Computed values

At the HSE06 level, a free-standing 2D crystal of Ca$_{2}$MnBr$_{6}$ (space group C2/m) (1 layer) shows an EA of 2.89 eV. As measured, bulk MgO (rock-salt, Fm-3m) has a band gap of 7.8 eV (approximate). At the HSE06 level, the (11$\bar{2}$0) surface plane of MgO (space group P6$_{3}$mc) (6.5 Å film) shows a calculated VBM–CBM gap of 4.49 eV. At the HSE06 level, KCaBr$_{3}$ (space group R$\bar{3}$) shows a calculated largest eigenvalue gap in the neighborhood of the Fermi level of 5.945 eV and a calculated gap between the highest occupied and lowest unoccupied levels of 5.945 eV. According to MACE-MPA-0 (machine-learned potential), the point defect v$_{\mathrm{Si}}^{0}$ (site 1 of 5) in Ge$_{9}$Si$_{5}$ (space group Cm) (42-atom cell, Si-rich) has a formation enthalpy of 1.86 eV. At the HISS level, the point defect v$_{\mathrm{S}}^{0}$ (next to 2 Pt and 1 Ti) in TiSnPtS$_{6}$ (space group Cm) (27-atom cell) shows a calculated largest eigenvalue gap in the neighborhood of the Fermi level of 0.958 eV and a calculated gap between the highest occupied and lowest unoccupied levels of 0.958 eV. At the PBEsol level, the point defect Si$_{\mathrm{C}}$ (site 1 of 2) in V$_{3}$W$_{4}$C$_{2}$N$_{5}$ (space group P3m1) (16.7% Si) shows a N(E) within ~0.4 eV of E$_{F}$ of 0.308 states/eV per atom. At the r2SCAN+rVV10 level, Sr$_{2}$SnO$_{4}$ (space group P4$_{2}$/ncm) shows a heat of formation of -2.72 eV per atom. According to HSE06, Rb4Cd4O2Se3S (space group P1) has a calculated density of 4.742 g/cm³, an average nearest-neighbour interatomic distance of 2.518 Å, a lattice parameter a of 6.959 Å, a cell length b of 7.511 Å, a cell parameter along the c axis of 8.561 Å and an average distance between Se and its 3 nearest neighbours of 2.719 Å. Experimentally, Pb2SO4F2 (C2/c) has a = 14.242 Å (single crystal, single-crystal X-ray diffraction, on the paper's own axes) and a density of 6.96 g/cm³ (grandreefite, single crystal, calculated from X-ray cell). At the HSE06 level, Pb$_{2}$SO$_{4}$F$_{2}$ (space group C2/c) shows a lattice parameter a of 14.39 Å, a cell length b of 4.466 Å, a cell parameter along the c axis of 8.694 Å, a calculated density of 6.838 g/cm³, an average nearest-neighbour interatomic distance of 1.911 Å and a ∠(a, c) of the conventional cell of 107.6 deg. At the HSEsol level, MgSc4Al5 (space group P4/mmm) shows a N(E) within ~0.2 eV of E$_{F}$ of 0.414 states/eV per atom. According to PET-MAD-S 1.6 (machine-learned potential), the (110) surface plane of Au$_{5}$AgZn$_{4}$ (space group P4/mmm) (8.6 Å film) has a surface formation energy of 0.92 J m-2. At the r2SCAN+rVV10 level, CrTa$_{2}$NbC$_{4}$ (space group R3m) shows a N(E) within ~0.4 eV of E$_{F}$ of 0.307 states/eV per atom, an electron spin polarization in an energy window around E$_{F}$ of 0.30 % and a largest atomic spin magnetic moment of 2.234 μB. At the vdW-DF level, P substituting for S (next to 2 Sn and 1 Ti) in ZrTiSn2S8 (space group P2/m) (1 in 16) (remark: doubtful: it includes the strain energy of another functional's geometry) shows a ΔE$_{sub}$ of 2.06 eV. According to r2SCAN, Pd substituting for Co (next to 1 Fe, 4 Sb and 3 Sc) in ScFeCo2Sb2 (space group Pmn21) (1 in 8) has a ΔE$_{sub}$ of -0.95 eV. At the PBEsol level, InGa2AlAs4 (space group P-42m) shows a calculated largest eigenvalue gap in the neighborhood of the Fermi level of 0.431 eV and a calculated gap between the highest occupied and lowest unoccupied levels of 0.431 eV. According to SCC-DFTB (tight binding), the (10$\bar{1}$1) surface plane of 4H-Ag (space group P6$_{3}$/mmc) (6.6 Å film) has a N(E) within ~0.2 eV of E$_{F}$ of 0.351 states/eV per atom. At the MACE-MPA-0 (machine-learned potential) level, MgZnHf4O10 (space group Amm2) shows a G$_{VRH}$ of 57.50 GPa, a Hill Young's modulus E$_{H}$ of 150.9 GPa, a largest normal-mode wavenumber at the simulation cell's Brillouin-zone center of 665.4 1/cm, a ΔE$_{mix}$ vs. Cmcm MgHf$_{2}$O$_{5}$ and Cmcm ZnHf$_{2}$O$_{5}$ of -0.484 meV atom⁻¹, an isotropic Poisson ratio (VRH) of 0.312 and a longitudinal sound velocity v$_{l}$ (polycrystalline) of 5.361 km/s. According to PET-OMat-S (machine-learned potential), CoPd$_{3}$Ni$_{3}$ (space group Imm2) has a K$_{0}$ of 173 GPa. According to MACE-MPA-0 (machine-learned potential), the point defect Ru$_{\mathrm{Co}}^{0}$ (next to 4 Co, 4 Ru and 4 Ta) in Ta$_{2}$Ru$_{3}$Co$_{3}$ (space group P4mm) (32-atom cell, from the pure elements) has a formation enthalpy of 0.05 eV. According to r2SCAN, the (110) surface of W2Rh3Zn (space group P4/mmm) (3.9 Å film) has an electron work function of 4.67 eV. According to HSE12, the (010) surface plane of InTiF$_{5}$ (space group Imm2) (13.4 Å film) has a calculated VBM–CBM gap of 2.22 eV. According to PBEsol, the (10$\bar{1}$0) surface plane of Hf$_{6}$GaSb$_{2}$ (space group P$\bar{6}$2m) (19.4 Å film) has an electron work function of 3.92 eV. At the PBEsol level, the point defect Pb$_{\mathrm{Ga}}$ (site 1 of 2) in InGaAlP$_{3}$ (space group Pm) (1 in 4) (remark: doubtful) shows a total magnetic moment per cell of 0.250 μB and a largest atomic spin magnetic moment of 0.031 μB. According to SCAN+rVV10, the point defect Bi$_{\mathrm{Pb}}$ (8-fold site) in Th$_{5}$Pb$_{4}$ (space group P6$_{3}$/mcm) (1 in 16) (remark: doubtful: it includes the strain energy of another functional's geometry) has a ΔE$_{sub}$ of -0.36 eV. At the PET-OMat-S (machine-learned potential) level, Hf$_{2}$TiPd$_{2}$Ni$_{2}$As$_{4}$ (space group Pm) shows a G$_{VRH}$ of 55.35 GPa, a Hill Young's modulus E$_{H}$ of 145.2 GPa, a largest normal-mode wavenumber at the simulation cell's Brillouin-zone center of 278.1 1/cm, an isotropic Poisson ratio (VRH) of 0.312, a longitudinal sound velocity v$_{l}$ (polycrystalline) of 4.655 km/s and an aggregate shear-wave velocity V$_{S}$ of 2.434 km/s. At the HSE06 level, the (100) surface of RbBa2TaO5 (space group Immm) (4.0 Å film) shows an average nearest-neighbour interatomic distance of 2.177 Å, a slab thickness between the outermost nuclei of 4.955 Å and a shortest nearest-neighbor distance of 1.801 Å. According to PBEsol, Fe substituting for Rh (4-fold site) in La2Rh3PtP4 (space group C222) (1 in 9) has a ΔE$_{sub}$ of 0.54 eV. At the r2SCAN level, MnAl5 (space group P21/m) shows a lattice parameter a of 3.138 Å, a cell length b of 8.332 Å and a cell parameter along the c axis of 6.955 Å. According to PBEsol, the point defect Mn$_{\mathrm{Bi}}$ (11-fold site) in Au$_{4}$AgIn$_{3}$Bi$_{2}$ (space group P3m1) (1 in 6) has a ΔE$_{sub}$ of 0.51 eV. At the r2SCAN level, the point defect P$_{\mathrm{Se}}$ in Y$_{4}$TeSe$_{2}$ (space group R$\bar{3}$m) (12.5% P) shows a lattice parameter a of 4.061 Å, a cell parameter along the c axis of 40.24 Å, a doped-site bond distance d$_{avg}$, averaged over the 6 nearest neighbours of 2.762 Å and a change in average atomic volume of -0.262 %. According to r2SCAN, the point defect Cd$_{\mathrm{As}}^{0}$ in CdSnAs$_{2}$ (space group P$\bar{4}$m2) (32-atom cell) has a calculated gap between the highest occupied and lowest unoccupied levels of 0.000 eV. Measurements on undoped ScCuO2 (3-layer polytype, R-3m) find an optical gap of 3.88 eV (powder, UV-vis absorption spectra). At the B1WC level, Hf substituting for Cu in delafossite ScCuO2 (space group R-3m) (1 in 7) shows a calculated largest eigenvalue gap in the neighborhood of the Fermi level of 1.216 eV, a calculated gap between the highest occupied and lowest unoccupied levels of 0.000 eV, a total magnetic moment per cell of 1 μB and a largest atomic spin magnetic moment of 0.397 μB.